Simulation summary

HSE06+D3 gives Pt2TiS3Se3 (P3m1) (biaxially strained by -1.6% in the (0001) plane) a calculated VBM–CBM gap of 0.58 eV. r2SCAN+rVV10 predicts that Pb3As2O8 (C2/m) has a calculated VBM–CBM gap of 3.65 eV. evGW0@r2SCAN gives AlGaInSb3 (Cm) (under uniaxial strain of -3% in the [001] direction) (remark: doubtful: the k-mesh, or the interpolation on it, may be too coarse) a calculated VBM–CBM gap of 1.10 eV. r2SCAN+rVV10 predicts that fcc Cr has a calculated VBM–CBM gap of 0.00 eV. Measurements on Cr (Im-3m) find a band gap of 0 eV (a metal, no gap). GGA-PBEsol predicts that Ti4C2AsSe (P-6m2) (on the lattice of Hf4C2AsSe) has a calculated VBM–CBM gap of 0.00 eV. rev-vdW-DF2 gives Mo2SSe2Te (P3m1) a calculated VBM–CBM gap of 0.54 eV. GAM gives Ga5In2P7 (R3m) a calculated VBM–CBM gap of 1.37 eV. HSE06+D3 predicts that AuS2Cl (C2221) (+1% uniaxial strain along [100]) has a calculated VBM–CBM gap of 1.71 eV. GGA-PBEsol predicts that BaSb3 (P21/c) has a calculated VBM–CBM gap of 0.22 eV. SOGGA11-X predicts that GeSeS (P-4m2) has a calculated VBM–CBM gap of 2.75 eV. HSE predicts that CaBiO2Br (C2/m) has a calculated VBM–CBM gap of 3.15 eV. DFT-LDA gives AlB2-type MnB2 (P6/mmm) (+3.38% shear strain between [1-100] and [0001]) a calculated VBM–CBM gap of 0.00 eV. Measurements on unstrained MnB2 (P6/mmm) find a band gap of 0 eV (a metal, no gap). LAK predicts that TaSrNO2 (Ima2) (biaxially strained by -3% in the (001) plane) has a calculated VBM–CBM gap of 1.52 eV. In the lab, unstrained TaSrNO2 (tetragonal perovskite, I4/mcm) shows a band gap of 2.1 eV (powder, diffuse reflectance). TPSSh predicts that LiRbH2Br2Cl2 (P1) has a calculated VBM–CBM gap of 5.49 eV. HSE gives CuPd3Fe (Cmcm) a calculated VBM–CBM gap of 0.00 eV. LAK predicts that BiPtS (P213) has a calculated VBM–CBM gap of 0.00 eV. GGA-PBEsol predicts that Ru8Mn4SbAs3 (Pm-3m) (uniaxially strained by -2.25% along [001], zero transverse strain) has a calculated VBM–CBM gap of 0.00 eV. r²SCAN predicts that Ni3PdFeTi3 (P4mm) (at the lattice parameters of Mn3FePdNi3) has a calculated VBM–CBM gap of 0.00 eV. GGA-PBEsol predicts that W4CuAgGa2 (Pm) (+3% biaxial strain in the (001) plane, other dimensions held) has a calculated VBM–CBM gap of 0.00 eV. HSE predicts that BiTlF6 (Fm-3m) (+1.2% uniaxial strain along [001]) has a calculated VBM–CBM gap of 3.40 eV. PBE0 gives FeBaSeO6 (C2) (AFM ↑↑↓↓) a calculated VBM–CBM gap of 4.18 eV. WC gives CsRb2Au3Sb2 (R-3m) (on the lattice of CsK2Au3Sb2) a calculated VBM–CBM gap of 0.86 eV. r²SCAN predicts that HgZnAg2Pd4 (P4/mmm) has a calculated VBM–CBM gap of 0.00 eV. MGGAC gives Pt4NbS4Se6 (P3m1) a calculated VBM–CBM gap of 0.00 eV. r2SCAN+D3(BJ) predicts that SiP (C2/m) has a calculated VBM–CBM gap of 1.19 eV. As measured, SiP (Cmc21) has a band gap of 1.71 eV. WC predicts that Fe3MgO4 (Pm-3m) (spin-parallel state) has a calculated VBM–CBM gap of 0.00 eV. HSE12s gives Sc3Lu3P2As3Sb (Cm) a calculated VBM–CBM gap of 0.00 eV. HSE gives PtHfS3Te (P3m1) a calculated VBM–CBM gap of 0.86 eV. DD-r2SCANH predicts that C4H5N3O2 (P1) (under uniaxial strain of -2% in the [010] direction) has a calculated VBM–CBM gap of 4.97 eV. r2SCAN+rVV10 gives CrPdSe4 (P2/m) ((001)-layered antiferromagnetic order) a calculated VBM–CBM gap of 0.00 eV. r2SCANh predicts that Rb2CsAsO4 (I-42m) (at the lattice parameters of CsK2AsO4) has a calculated VBM–CBM gap of 5.11 eV. HSE predicts that Mn2UGe2 (I4/mmm) (biaxially strained by +1.2% in the (001) plane) has a calculated VBM–CBM gap of 0.00 eV. Experimentally, unstrained Mn2UGe2 (ThCr2Si2 type, I4/mmm) has a band gap of 0 eV (a metal, no gap).